Simulation summary

VWC$_{2}$ in Pmm2, (001) biaxial strain, ε = -1.5%
functional: optB88-vdW
mean atomic volume: 9.8 Å^3/atom

Se in P3$_{1}$21, (0001) biaxial strain, ε = -2.4%
functional: r²SCAN+D3(BJ)
remark: doubtful: it relaxed to a cell whose proportions differ from the given one's by over 8%
mean atomic volume: 25.9 Å^3/atom
experiment: unstrained Se (P3121): volume 27.26 Å³/atom (diffraction)

Ga2TeSe in P63mc, -1.5% biaxial strain in the (0001) plane
functional: LDA
mean atomic volume: 25.7 Å^3/atom

MgCuPCl in R3m
functional: LDA
mean atomic volume: 17.8 Å^3/atom

ZrMoN$_{2}$ in P$\bar{6}$m2, (0001) biaxial strain, ε = +1%
functional: r²SCAN
mean atomic volume: 13.0 Å^3/atom

GdCu$_{5}$ in P6/mmm, (0001) biaxial strain, ε = +2%
functional: r²SCAN
remark: doubtful
mean atomic volume: 15.0 Å^3/atom
experiment: unstrained GdCu5 (P6/mmm): volume 14.93 Å³/atom (diffraction)

CdHgTe$_{2}$ in P$\bar{4}$m2
functional: MACE-MPA-0 (machine-learned potential)
mean atomic volume: 36.9 Å^3/atom

ZrO$_{2}$ in P4$_{2}$/nmc, (001) biaxial strain, ε = -2.4%
functional: rigid-ion Morse (force field)
remark: doubtful
mean atomic volume: 10.6 Å^3/atom
experiment: unstrained ZrO2 (P42/nmc): volume 11.13 Å³/atom (diffraction)

Pb$_{4}$SSe$_{2}$Te in Pm
functional: optB88-vdW
mean atomic volume: 32.1 Å^3/atom

Sr$_{2}$HfTiO$_{6}$ in Amm2, (100) biaxial strain, ε = -1.5%
functional: r²SCAN
mean atomic volume: 12.8 Å^3/atom

wurtzite SiGe in P6$_{3}$mc
functional: r²SCAN
mean atomic volume: 21.4 Å^3/atom

ZrTiO$_{4}$ in I4$_{1}$/amd, (100) biaxial strain, ε = +0.5%
functional: rigid-ion Morse (force field)
mean atomic volume: 12.4 Å^3/atom

TiNbSi$_{4}$ in I4/mmm
functional: AM05
mean atomic volume: 16.1 Å^3/atom

ZnSiN$_{2}$ in R$\bar{3}$m, (0001) biaxial strain, ε = -1%
functional: GGA-PBE
mean atomic volume: 8.7 Å^3/atom

Fe2CoNi in I-4m2, -2.4% uniaxial strain along [110]
functional: PET-OMat-S (machine-learned potential)
mean atomic volume: 11.2 Å^3/atom

skutterudite Ru₄CeP₁₂, at 8 GPa
functional: MACE-MPA-0 (machine-learned potential)
mean atomic volume: 14.8 Å^3/atom

PtNi$_{3}$Ge$_{2}$Si$_{2}$ in Pm, uniaxial strain ε = +1% along [001]
functional: GGA-PBEsol
mean atomic volume: 13.4 Å^3/atom

Ga$_{2}$AlN$_{2}$Sb in P3m1
functional: LDA
mean atomic volume: 15.5 Å^3/atom

rutile TiO2 in P42/mnm, +3% biaxial strain in the (110) plane
functional: GFN1-xTB (tight binding)
mean atomic volume: 9.7 Å^3/atom
experiment: unstrained TiO2 (P42/mnm): volume 10.41 Å³/atom (diffraction)

LaCuS$_{2}$ in P2$_{1}$/c, at p = 16 GPa
functional: PET-OMat-S+D3(BJ) (machine-learned potential)
mean atomic volume: 16.9 Å^3/atom
experiment: LaCuS2 (P21/c) at ambient pressure: volume 20.70 Å³/atom (diffraction)

RbPb2PBr2 in P-6m2, -2% biaxial strain in the (0001) plane
functional: RPBE
mean atomic volume: 34.5 Å^3/atom

cubic BaFeO$_{3}$, spin-unpolarized
functional: GGA-PBE
mean atomic volume: 12.0 Å^3/atom
experiment: BaFeO3 (R3m): volume 13.08 Å³/atom (293 K, diffraction)

La$_{2}$AuO$_{4}$ in I4/mmm
functional: GGA-PBEsol
mean atomic volume: 15.0 Å^3/atom

In$_{4}$Ga$_{3}$PAs$_{6}$ in R3m, uniaxial strain ε = -1% along [0001]
functional: r²SCAN
mean atomic volume: 25.5 Å^3/atom

Ge$_{3}$Si in P$\bar{6}$m2, uniaxial strain ε = -2% along [0001]
functional: LDA
mean atomic volume: 21.5 Å^3/atom

YSc$_{2}$In$_{2}$N$_{5}$ in R$\bar{3}$m, (11$\bar{2}$0) biaxial strain, ε = +0.5%
functional: GGA-PBEsol
mean atomic volume: 12.4 Å^3/atom

layered perovskite Sr2MoO4 in I4/mmm
functional: GGA-PBEsol
mean atomic volume: 13.8 Å^3/atom

In7P5As2 in C2, C2 order with 52% unlike pairs
functional: r²SCAN
mean atomic volume: 26.5 Å^3/atom

K$_{2}$TaNbO$_{6}$ in P4/mmm
functional: r²SCAN
mean atomic volume: 12.7 Å^3/atom

scheelite-type KO$_{4}$I
functional: GGA-PBE
mean atomic volume: 18.6 Å^3/atom
experiment: volume 17.49 Å³/atom (diffraction)

siderite (FeCO3) in R-3c, -1.6% biaxial strain in the (0001) plane
functional: GGA-PBEsol
mean atomic volume: 9.3 Å^3/atom
experiment: unstrained FeCO3 (R-3c): volume 9.76 Å³/atom (diffraction)

RhCu3Al8 in C2, +2.4% biaxial strain in the (001) plane
functional: LDA
mean atomic volume: 14.6 Å^3/atom